DFT results

DFT (PBEsol) run on HfMoC2 in P-4m2, tetragonal finished: V/N = 13.9 Å³/atom
DFT (r2SCAN) run on B2 cesium iodide finished: V/N = 49.1 Å³/atom [measured: volume 47.62 Å³/atom (diffraction)]
DFT-LDA run on BaAlSiH in Cm, monoclinic finished: V/N = 19.8 Å³/atom
WC run on Ti2AlB in P63/mmc, hexagonal finished: V/N = 14.8 Å³/atom
DFT (r2SCAN) run on zinc-blende indium phosphide, at 1 GPa finished: V/N = 25.4 Å³/atom [measured: InP (F-43m) at ambient pressure: volume 25.27 Å³/atom (diffraction)]
PET-OMAD-S (machine-learned potential) run on GaBAs2 in P-4m2, tetragonal finished: V/N = 17.8 Å³/atom
DFT (PBE) run on Pt2Al3 in P-3m1, at 10 GPa finished: V/N = 15.4 Å³/atom
Stillinger-Weber (force field) run on zinc-blende ZnS, ε_biax = +1.5% in the (001) plane finished: V/N = 20.0 Å³/atom [measured: unstrained ZnS (F-43m): volume 19.84 Å³/atom (diffraction)]
DFT-LDA run on chalcopyrite copper indium telluride, at 1.5 GPa finished: V/N = 27.7 Å³/atom [measured: CuInTe2 (I-42d) at ambient pressure: volume 29.33 Å³/atom (diffraction)]
DFT (r2SCAN) run on TiW7 in Im-3m finished: V/N = 15.8 Å³/atom
DFT (PBEsol) run on YNiSb in F-43m, cubic finished: V/N = 20.6 Å³/atom [measured: volume 20.96 Å³/atom (diffraction)]
PBEsol+D3(BJ) run on hexagonal lanthanum oxide, at 5 GPa finished: V/N = 15.0 Å³/atom [measured: La2O3 (Ia-3) at ambient pressure: volume 18.62 Å³/atom (diffraction)]